DFT (PBEsol) predicts that MoZrN2 in P-6m2, no. 187 (+0.75% biaxial strain in the (0001) plane) has a (0001) out-of-plane strain of -0.419 %.
PBE+U predicts that Ga2CuInO4 in P-6m2, no. 187 (+2.25% shear strain between [0001] and [11-20]) has an energy relative to the unstrained structure of 0.506 meV per atom and a stress in shear of 0.565 GPa.
DFT (PBEsol) gives β-disodium disulfide (+1% biaxial strain in the (0001) plane) an energy relative to the unstrained structure of 0.608 meV per atom and a mean in-plane stress σ_∥ (positive = tensile) of 0.728 GPa.
Experiment gives Cu3TaS4 (P-43m) a highest zone-centre phonon of 413 cm⁻¹ (nanostructure, Raman). PET-OMAD-S (machine-learned potential) gives sulvanite-type Cu3TaS4 in P-43m (remark: without LO-TO splitting) a highest phonon wavenumber at q = 0 (without LO–TO splitting) of 410 cm-1.
DFT (PBEsol) predicts that Bi2Mg2O7 in C2/m, no. 12 has an atomic volume of 14.8 Å3/atom.
r2SCAN meta-GGA predicts that Co3La7 in P63mc, no. 186 has an enthalpy of formation of 0.00 eV/atom.
r2SCAN meta-GGA predicts that HfWSiPd in Pmmm, no. 47 (on the lattice of HfWSiGe) has a DOS within ~0.2 eV of E_F of 0.593 states/eV per atom and a mean magnitude of the group velocity on the Fermi surface of 3.562 10⁵ m/s.
r2SCAN meta-GGA gives ordered Sn0.5Ge0.125Si0.375 in Pmm2, no. 25 (+2.4% biaxial strain in the (010) plane) an atomic volume of 28.4 Å3/atom.
r2SCAN meta-GGA gives ordered InP0.6As0.2Sb0.2 in R3m, no. 160 an atomic volume of 28.1 Å3/atom.
PBE+D3(BJ) predicts that HfPtS4 in P2/m (+1.5% biaxial strain in the (100) plane) has a m_e* of 0.43 m_0.
r2SCAN meta-GGA gives a sheet of Sb2Te3 (+0.5% biaxial strain in its plane) an electron affinity χ of 4.12 eV.
MACE-MPA-0 (machine-learned potential) predicts that Ga2InScO6 in R3, no. 146 (-2.4% uniaxial strain along [1-100]) has an atomic volume of 11.2 Å3/atom.
RPBE+D3 predicts that Ga4Al2P5Sb in Pm has a directionally averaged hole effective mass (harmonic mean) of 0.280 m_0.
SevenNet-0 (machine-learned potential) predicts that MoN in P63/mmc (+1.6% uniaxial strain along [11-20], other dimensions held) has an energy relative to the unstrained structure of 3.368 meV per atom and a uniaxial stress (tension positive) of 6.725 GPa.
PET-MAD-S 1.6 (machine-learned potential) predicts that GaAlInAs3 in Cm, no. 8 has an enthalpy of formation of -0.45 eV/atom.
DFT (PBE) gives TiZr2Pb3O9 in Amm2, no. 38 (remark: doubtful) a m_e* of 1.19 m_0.
TASK predicts that KInS2 in R-3m (+1.5% biaxial strain in the (0001) plane) has a calculated bandgap of 3.34 eV.
DFT (PBE) predicts that WTiCN in Cm, no. 8 has a DOS within ~0.4 eV of E_F of 0.409 states/eV per atom.
RPBE predicts that MgBaAsCl in P4/nmm, no. 129 has an atomic volume of 31.1 Å3/atom.
PET-OMAD-S (machine-learned potential) gives Mg2Hg2BeTe5 in R3m, no. 160 a Voigt–Reuss–Hill shear modulus of 12.53 GPa, an E_Hill of 34.04 GPa, an elastic stiffness constant C11 of 56.45 GPa, an elastic stiffness constant C12 of 30.28 GPa, an elastic stiffness constant C13 of 28.49 GPa and an elastic stiffness constant C33 of 74.44 GPa.
As measured, unstrained PbSiO3 (alamosite, P2/c) has a size of the birefringence of 0.021 (single crystal, at 589 nm). As measured, unstrained PbSiO3 (monoclinic) has a refractive index of 1.961 (at 589 nm, anisotropic crystal). DFT (PBE) predicts that lead(II) metasilicate (PbSiO3) in Pm-3m, no. 221 (-0.8% biaxial strain in the (111) plane) has a lowest zone-center optical phonon frequency (negative if imaginary) of 123.9 cm-1, a mean high-frequency relative permittivity of 5.925, an orientationally averaged refractive index in the long-wavelength limit of 2.434 and an optical birefringence (extraordinary minus ordinary) of -0.001.
DFT (PBEsol) predicts that CsAuBr2Cl in Cm (at 1.5 GPa) has an atomic volume of 29.7 Å3/atom.
PET-MAD-S 1.6 (machine-learned potential) predicts that HfTaC2 in P-6m2, no. 187 (remark: without LO-TO splitting) has a highest phonon wavenumber at q = 0 (without LO–TO splitting) of 903 cm-1.
WC gives ordered Mg0.75Hg0.25F2 in C2/m, no. 12 (remark: without LO-TO splitting) a highest phonon wavenumber at q = 0 (without LO–TO splitting) of 509 cm-1.